Formula; Symmetry; Theory; Result; measured
W3CrB4; Imm2; DFT-LDA; calculated band gap 0.00 eV; -
rhombohedral Lu6MoO12; -; HSE06 hybrid DFT; "density 9.050 g/cm³; mean distance to the nearest neighbour 2.065 Å; lattice constant a 9.631 Å; lattice constant c 9.168 Å; mean distance from the Mo site to its 6 nearest neighbours 1.920 Å"; a = 9.594, c = 9.127 Å (powder X-ray diffraction)